Computed values

Y2Sc2GaN5 (R3m) | MACE-MPA-0 (machine-learned potential) | C44: 90.79 GPa
Sc2InGaO6 (P-6m2) | LDA | computed direct gap Eg,dir: 2.689 eV
CoFe (P-6m2) | LAK | atomic volume: 10 Å^3/atom; vs lab value: CoFe (Pm-3m): volume = 11.66 Å³/atom (diffraction)
GeSc4Te7 (P-3m1), +0.8% biaxial strain in the (0001) plane | rev-vdW-DF2 | perpendicular strain ε⊥ along the (0001) normal: -0.503 %
ZnO (F-43m), -1.5% isotropic strain within the (110) plane | LDA | atomic volume: 11 Å^3/atom; vs lab value: unstrained ZnO (P63mc): volume = 11.90 Å³/atom (293 K, diffraction)
ramsdellite MnO2 (Pnma), -1.5% isotropic strain within the (001) plane | PBE | hole effective mass mh* harmonically averaged over directions: 1.713 mₑ | max. atomic spin moment ms: 2.575 μ_B | total energy per atom referenced to zero strain: 4.326 meV per atom | mean in-plane stress σ∥ (positive = tensile): -4.259 GPa; vs lab value: unstrained MnO2 (rutile, P42/mnm): ordered moment = 2.34 μB (for Mn, neutron scattering)
Co3N4 (F-43m), lattice parameters set to Co3O4 values | PBEsol (remark: doubtful) | computed band gap: 0.0 eV
In2GaAlO6 (P-6m2) | PBE | hole effective mass mh* harmonically averaged over directions: 1.775 mₑ